Computed values

zinc-blende GaSb(110) surface, 6.5 Å thick | LAK (remark: doubtful: the gap is so narrow that the bands may be crossed or inverted) | computed lowest direct bandgap 0.651 eV [experimental value: bulk GaSb (cubic, F-43m): band gap = 0.7 eV (300 K)]
Al4F3N3(100) surface (C2, no. 5), 8.1 Å thick | PBE0@PBE | computed lowest direct bandgap 3.595 eV
chalcopyrite MgN2Si(110) surface (I-42d, no. 122), 14.7 Å thick | HSE06@PBE | computed lowest direct bandgap 4.253 eV [experimental value: MgN2Si (Pna21): smallest direct gap = 6.35 eV (film, optical transmittance)]
tetragonal O2Zr(100) surface, 3.6 Å thick | HSE06@PBE | computed lowest direct bandgap 5.526 eV [experimental value: O2Zr (tetragonal, P42/nmc): smallest direct gap = 5.87 eV (film, nanostructure, 5 nm layers in Al2O3 nanolaminate, Al2O3 absorption subtracted, optical transmission and reflection)]